Simulation summary

## rhombohedral sodium niobate (space group R3c, rhombohedral), -0.75% uniaxial strain along [0001]
HSE06@PBE results
theoretical smallest direct gap: 4.678 eV
measured: unstrained NaNbO3 (Pbcm): smallest direct gap 4.45 eV (295 K, spectroscopic ellipsometry)

## tetragonal Al2Ga (space group I4/mmm, tetragonal), -0.8% uniaxial strain along [100]
DFT-PBEsol results
remark: doubtful: the k-mesh, or the interpolation on it, may be too coarse
density of states within about 0.2 eV of the Fermi level: 0.344 states/eV per atom
mean Fermi velocity: 13.33 10⁵ m/s
energy relative to the unstrained cell: 0.246 meV/atom
uniaxial stress, positive in tension: -0.771 GPa

## hexagonal GePd6Si2 (space group P-6, hexagonal), +3% biaxial strain in the (0001) plane
DFT-PBE results
lattice constant a: 6.822 Å
lattice constant c: 3.323 Å
density: 9.511 g/cm³
mean distance to the nearest neighbour: 2.500 Å
shortest distance from Pd to its first shell of neighbours: 2.449 Å
longest distance from Pd to its first shell of neighbours: 2.947 Å

## zinc-blende gallium nitride
MACE-MPA-0 (machine-learned potential) results
volume: 11.7 Å³ per atom
measured: GaN (P63mc): volume 11.52 Å³/atom (diffraction)

## Ag2Cu3InSn2 (space group Pm), +4.5% shear strain between [001] and [010]
DFT-PBE results
density of states within about 0.2 eV of the Fermi level: 0.349 states/eV per atom
energy relative to the unstrained cell: 3.067 meV/atom
shear stress: 1.097 GPa

## rhombohedral Ba3MnO6Zn (space group R-3c, rhombohedral)
PBE+U results
volume: 15.3 Å³ per atom

## trigonal Re2SeTa2Te7 (space group P3m1, trigonal), at 1.5 GPa
r2SCAN+rVV10 results
volume: 25.0 Å³ per atom

## Cs2ZrF4Br2 (space group P4/mmm), +1% uniaxial strain along [001]
DFT-PBEsol results
theoretical band gap: 0.00 eV

## orthorhombic Al3GaInP5 (space group Imm2, orthorhombic)
DFT-PBEsol results
theoretical band gap: 1.28 eV

## monoclinic O8TaTi2V (space group Cm, monoclinic)
LDA+U results
largest spin moment on one atom: 1.788 μB

## Gd2Sn2O7 (space group Fd-3m), -1.5% biaxial strain in the (001) plane
DFT-PBE results
density: 7.589 g/cm³
mean distance to the nearest neighbour: 2.128 Å
shortest distance from Sn to its first shell of neighbours: 2.067 Å
longest distance from Sn to its first shell of neighbours: 2.077 Å
strain normal to the (001) plane: 1.070 %

## MnP-type FeP (space group Pnma)
LDA (VWN) results
net moment: 0.00 μB per atom